According to PBEsol, α-Zn3P2 (P42/nmc) (-1% biaxial strain in the (100) plane) has an atomic volume of 18 A^3/atom. As measured, unstrained Zn3P2 (P42/nmc) has a volume of 18.59 Å³/atom (diffraction).
At the PBE level, LaPdRuSn2 (I-4m2) (+1.6% uniaxial strain along [001]) shows a ⟨ε⊥⟩ of -0.650 %.